First-principles data

## Fe3AlTe2 (space group P63/mmc)
GGA-PBEsol results
compression modulus: 49 GPa

## Cu3TaSe4 (space group P-43m)
B3LYP results
remark: without LO-TO splitting
highest phonon wavenumber at q = 0 (without LO–TO splitting): 274 cm^-1

## α-PbO (space group P4/nmm)
HSE results
theoretical energy band gap: 1.96 eV
experiment: band gap = 1.9 eV (tetragonal alpha-PbO, optical measurement)

## SrIn2As2 (space group P63/mmc)
HSE06+D3 results
theoretical direct gap E_g^dir: 0.47 eV
density: 5.74 g/cm^3
energy relative to competing phases: -48 meV per atom

## PbBiCuTeSe2 (space group Pnma), temperature: 300
Boltzmann equation in r2SCAN results
r2SCAN BTE mode-averaged phonon linewidth normalized by frequency at room temperature: 12.38 %

## ordered Hf₀.₅Ti₀.₅O₂ (space group No. 4)
r²SCAN results
density: 7.85 g/cm^3
energy relative to competing phases: 70 meV per atom
cohesive energy: 7.23 eV/atom
experiment: Hf0.5Ti0.5O2 (Pbcn): density = 7.21 g/cm³

## chromium niobate (space group No. 113)
r2SCAN+U results
theoretical energy band gap: 2.31 eV
experiment: CrNbO4 (alloy, P42/mnm): band gap = 2.39 eV (UV-vis diffuse reflectance)

## Ca2Te2O7 (space group Fd-3m)
r²SCAN results
mean atomic volume: 13.6 A^3/atom

## Mg2Cu2SnGe (space group P-4m2)
r2SCAN+rVV10 results
shear modulus G: 38 GPa
Young's modulus E: 99 GPa

## Rb₆MnInO₆ (space group No. 4), temperature: 300
Boltzmann equation in PET-OMat, on a structure that the potential relaxed and DFT didn't results
remark: without scattering by spins
Tr(κ_L)/3 at room temperature (BTE, ML interatomic potential): 0.49 W/m·K
κ_L along the highest-κ_L direction (BTE, MLIP, 300 K): 0.64 W/m·K
lattice thermal conductivity along the least conductive direction at room temperature (BTE, machine-learned potential): 0.39 W/m·K
lattice thermal conductivity anisotropy ratio κ_max/κ_min at room temperature (BTE, machine-learned potential): 1.65
isotopically pure mean κ_L at room temperature (MLIP, BTE): 0.49 W/m·K
phonon thermal conductivity along a at room temperature from the BTE with MLIP force constants: 0.60 W/m·K

## Al₂B₃ (space group No. 166), spin-orbit: if heavy
linear response in r2SCAN results
r2SCAN electron-phonon coupling constant λ including any spin-orbit correction: 0.55

## tantalum oxytribromide (space group No. 136)
r²SCAN results
theoretical energy band gap: 2.57 eV

## Sc₄GeS₃ (space group No. 139)
r²SCAN results
compression modulus: 98 GPa

## MgHf(BO₃)₂ (space group No. 148)
r2SCAN+rVV10 results
shear modulus G: 89 GPa
Young's modulus E: 224 GPa

## NbMn (space group Pm-3m), double counting: fixed, bands: r2scan, kelvin: 600, wavelength: 5000
r2SCAN+DMFT at 600 K with a fixed double counting, paramagnetic, from the conductivity under 0.5 eV results
effective plasma frequency ω_p from the DMFT optical spectral weight below 0.5 eV: 4.95 eV

## dihafnium sulfide (space group No. 194)
r²SCAN results
mean atomic volume: 19.4 A^3/atom